DFT results

## ZrGe [Cmcm]
DFT-r2SCAN results
shear modulus G: 72 GPa
Young's modulus E: 182 GPa

## Li$_{2}$Sn$_{2}$Te$_{3}$ [R$\bar{3}$m]
r2SCAN+rVV10 results
shear modulus G: 24 GPa
Young's modulus E: 59 GPa

## Pd$_{3}$Au$_{2}$Cd [C2/m]
DFT-r2SCAN results
shear modulus G: 37 GPa
Young's modulus E: 103 GPa

## Zr$_{3}$TiN$_{4}$ [C2/m]
DFT-r2SCAN results
shear modulus G: 160 GPa
Young's modulus E: 400 GPa

## Sr3Mg2CdZn3Sb6 [P2/m]
DFT-r2SCAN results
shear modulus G: 26 GPa
Young's modulus E: 66 GPa

## RuVO$_{4}$ [Cmmm]
DFT-r2SCAN results
shear modulus G: 111 GPa
Young's modulus E: 291 GPa

## C40 VSi2 [P6422]
DFT-PBEsol results
shear modulus G: 156 GPa
Young's modulus E: 367 GPa
experimental value: shear modulus = 147.9 GPa (single crystal, Hill average of measured single-crystal elastic constants), Young's modulus = 342.6 GPa (single crystal, Hill average of measured single-crystal elastic constants)

## Ta$_{2}$CdC [P6$_{3}$/mmc]
DFT-r2SCAN results
shear modulus G: 97 GPa
Young's modulus E: 246 GPa